DFT results

Q: What does PBE0 give for ZnSnSi2O7 [C2]?
A: The calculated Eg^dir is 5.679 eV.

Task: estimate the MACE-MPA-0 (machine-learned potential) result for MnCd3O4 [No. 123].
Answer: Voigt–Reuss–Hill shear modulus 46.25 GPa, modulus of elasticity (Hill average) 124.3 GPa, ν_VRH 0.343, aggregate compressional wave velocity VP 5.191 km s⁻¹, S-wave velocity of the polycrystalline material 2.535 km s⁻¹ and Debye temperature from elastic constants 359.1 K

Task: estimate the PBEsol result for rhombohedral aluminum carbide.
Answer: frequency of the lowest Γ-point optical mode (negative values denote imaginary frequencies) 167.8 cm-1

Task: estimate the SevenNet-l3i5 (machine-learned potential) result for ZrSiSe4 [No. 65] (remark: without LO-TO splitting).
Answer: highest-frequency Γ mode without LO–TO splitting 347 cm-1

Experiment gives unstrained Sr2SnS4 (Ama2) a volume of 26.61 Å³/atom (diffraction).
Q: What does MACE-MPA-0 (machine-learned potential) give for Sr2SnS4 [No. 40] (+2.4% biaxial strain in the (010) plane)?
A: The average volume per atom is 28.4 Å^3/atom.

Q: What does PBE+D3(BJ) give for W2Ti2SSe7 [No. 6]?
A: The mass density is 7.209 g/cm3, the nearest-neighbor distance averaged over all atoms is 2.508 Å, the a-axis length is 5.772 Å, the cell length b is 3.334 Å, the lattice constant c is 12.55 Å and the ∠(a, c) of the conventional cell is 90.02 degrees.

Q: What does PET-OMat-S (machine-learned potential) give for Ti6CN5 [No. 12]?
A: The average volume per atom is 9.7 Å^3/atom.

Task: estimate the PBE+D3(BJ) result for MoSeTe [R3m].
Answer: calculated Eg 0.55 eV

Q: What does PBE give for B2 ScCu [No. 221]?
A: The average DOS within approximately ±0.2 eV of the Fermi level is 0.712 states/eV per atom and the ⟨vF⟩ is 4.685 10⁵ m/s.

Q: What does PBEsol give for MgTi4O8 [No. 166] (+0.5% biaxial strain in the (0001) plane)?
A: The average DOS within approximately ±0.4 eV of the Fermi level is 0.331 states/eV per atom, the total energy per atom referenced to zero strain is 0.528 meV per atom and the average in-plane stress (tensile positive) is 1.630 GPa.

Task: estimate the PBEsol result for CdSnAs2 (cadmium tin arsenide) [No. 160] (on the lattice of CdSnP2).
Answer: average DOS within approximately ±0.2 eV of the Fermi level 0.151 states/eV per atom and ⟨vF⟩ 4.663 10⁵ m/s

Task: estimate the r2SCAN result for a 2D form of ReSeTe.
Answer: nearest-neighbor distance averaged over all atoms 2.579 Å, height difference Δz between the highest and lowest atoms 3.172 Å, a-axis length 3.572 Å and mean distance d_avg of the 6 nearest atoms from the Re site 2.604 Å